DFT results

- NdMn2SiC (space group Cmcm, no. 63): DFT-PBE (remark: 4f moments left out) maximum local magnetic moment 1.29 Bohr magnetons, μ0M 0.45 T, abs(P(EF)) 3 %, energy advantage of parallel spin alignment over the best alternative arrangement 14 meV per magnetic atom
- CsAuF2 (space group I4/mcm, no. 140): DFT-HSE06 calculated bandgap 4.01 eV
- ZnZr(BO3)2 (space group R-3): DFT-r2SCAN net magnetization 0.00 μ_B/atom
- InSnTe (space group P-3m1): r²SCAN+rVV10 calculated bandgap 0.18 eV
- Ta3BeN (space group Cmcm, no. 63), wavelength: 633, thickness: 10: r²SCAN, for the best-conducting or the mean polarisation lowest plasmon energy ħω_p (highest-conductivity or averaged polarization) 21.62 eV
- MnV2O6 (space group P42/mnm, no. 136): r²SCAN+U formation energy per atom -2.27 eV/atom [measured: MnV2O6 (C2/m): formation enthalpy -477.9 kcal/mol (powder, 298.15 K, from the elements, solution calorimetry)]
- LaHTe (space group P63/mmc): DFT-PBE volume per atom 22.9 Å³/atom
- Co2GeS4 (space group P-42m, no. 111): DFT-r2SCAN theoretical density 3.84 g/cm³, atomisation energy per atom 4.04 eV/atom
- Sr2BrCl3 (space group Pn-3m, no. 224): DFT-r2SCAN high-frequency dielectric constant ε∞ (r2SCAN) 2.88
- Li2CuSi (space group F-43m): DFT-PBE theoretical density 3.52 g/cm³, decomposition energy ΔEd (compound minus competing phases) -25 meV/atom, atomisation energy per atom 3.11 eV/atom, Fermi-level density of states 0.26 per eV per atom
- Li3NiMn2O6 (space group C2, no. 5): r²SCAN+U maximum local magnetic moment 3.35 Bohr magnetons, μ0M 0.00 T, energy advantage of parallel spin alignment over the best alternative arrangement -35.8 meV per magnetic atom
- ZrTi2Si6 (space group Cmcm, no. 63): DFT-r2SCAN formation energy per atom -0.57 eV/atom
- SrPt3Al2 (space group P6/mmm): DFT-r2SCAN theoretical density 11.03 g/cm³, atomisation energy per atom 5.44 eV/atom, Fermi-level density of states 0.22 per eV per atom
- Ca2AlCrO5 (space group Ima2): r²SCAN+U maximum local magnetic moment 2.35 Bohr magnetons, μ0M 0.00 T, energy advantage of parallel spin alignment over the best alternative arrangement -85 meV per magnetic atom
- Na2MnN2 (space group Ibam, no. 72), double counting: following, kelvin: 600: PBEsol+DMFT at 600 K share of the density of states projected onto magnetic ions at the poorer gap edge in dynamical mean-field theory (0 if there is no gap or a wide band sets it) 0.0 %
- K2ZnI4 (space group P21, no. 4): G0W0 from r²SCAN, before the exciton calculated QP gap Eg (G₀W₀, no e–h interaction) 5.56 eV
- Fe2BeSi (space group P4/nmm, no. 129): DFT-r2SCAN maximum local magnetic moment 2.16 Bohr magnetons, μ0M 0.54 T, abs(P(EF)) 25 %
- Ca4P2Te (space group R-3m): r²SCAN+rVV10 volume per atom 28.1 Å³/atom
- Cs2Pd3Se4 (space group Fmmm, no. 69): DFT-HSE06 calculated smallest direct band-gap energy Eg,dir 2.14 eV
- cubic TlMnCl3: r²SCAN+rVV10 net magnetization 0.00 μ_B/atom
- NaTl2CrO4 (space group Imm2, no. 44): r²SCAN+U theoretical density 5.83 g/cm³, decomposition energy ΔEd (compound minus competing phases) 76 meV/atom
- Ba3SrO4 (space group I4/mmm, no. 139): DFT-r2SCAN formation energy per atom -2.79 eV/atom
- Dy3CuSiSe7 (space group P63): r²SCANh (remark: 4f levels left out) calculated smallest direct band-gap energy Eg,dir 2.70 eV
- Sr3Al2Te2O12 (space group P-4m2, no. 115): DFT-r2SCAN volume per atom 11.8 Å³/atom
- Na3ZrCl6F (space group P63mc, no. 186): DFT-r2SCAN net magnetization 0.00 μ_B/atom
- ScHfAu (space group F-43m): DFT-PBE net magnetization 0.00 μ_B/atom
- Li3AlN2 (space group I-42d, no. 122): DFT-PBE formation energy per atom -0.80 eV/atom [measured: Li3AlN2 (Ia-3): formation enthalpy -568 kJ/mol (298 K, calorimetry)]
- CsRh3PbTe2 (space group R-3m): DFT-r2SCAN volume per atom 31.6 Å³/atom
- Na4Co3O8 (space group P1, no. 1): DFT-r2SCAN (remark: the magnetic order is undecided) net magnetization 0.00 μ_B/atom
- Ti2Fe4GaAs (space group P4/mmm): DFT-r2SCAN volume per atom 11.8 Å³/atom
- YOCl (space group Pmmn, no. 59): HSE06+D3 calculated bandgap 6.44 eV
- LiFeNi2Sb2 (space group I-42d, no. 122): DFT-r2SCAN maximum local magnetic moment 3.09 Bohr magnetons, μ0M 0.37 T, abs(P(EF)) 24 %, energy advantage of parallel spin alignment over the best alternative arrangement 49 meV per magnetic atom